At the r²SCANh level, Li2ZnI4 in I-4 shows a computed electronic band gap of 4.5 eV. According to r²SCAN, L10 NiPt in P4/mmm has a site magnetic moment (max.) of 0.97 Bohr magnetons, a magnetisation μ_0M of 0.57 T, an absolute spin polarisation at the Fermi level of 61 % and a magnetic energy difference ΔE = E_other − E_FM (lowest-energy other order) of 37 meV per magnetic atom. Experimentally, Ni0.5Pt0.5 (alloy, Fm-3m) has an ordered moment of 0.28 μB (for Ni, magnetic diffuse neutron scattering). Experimentally, NiPt (disordered, Fm-3m) has a saturation moment per atom of 0.25 μB (disordered, vibrating sample magnetometer).